* orthorhombic divanadium pentoxide in Pmmn: HSE06 hybrid DFT theoretical bandgap energy 3.26 eV; vs measured: band gap 2.3 eV
* BaMn3RuF11 in P63: HSE06 hybrid DFT theoretical bandgap energy 2.67 eV
* (101) tellurium(IV) oxide surface in I$\bar{4}$2d: r2SCAN+D4 ionization potential 5.21 eV
* AlCuTa in Cmcm, treated as non-magnetic: r2SCAN meta-GGA ρ$_{calc}$ 10.50 g cm⁻³, cohesive energy (E$_{coh}$) 5.48 eV per atom, density of states at the Fermi level 0.394 per eV per atom
* Al$_8$Fe$_3$Mn in P4/mmm: r2SCAN meta-GGA formation energy per atom -0.23 eV per atom
* rhombohedral scandium(III) fluoride in R$\bar{3}$c: r2SCAN+U+rVV10 atomic volume 14.2 A^3/atom; vs measured: ScF3 (Pm-3m): volume 16.15 Å³/atom (300 K, diffraction)
* Cu$_2$P$_4$S$_{11}$ in C2: TASK excess of the minimum direct energy gap over E$_g$ (DFT, TASK functional) 0.09 eV
* Cu$_2$FPS$_4$Sn in P2$_1$/c: r2SCAN+rVV10 formation energy per atom -0.69 eV per atom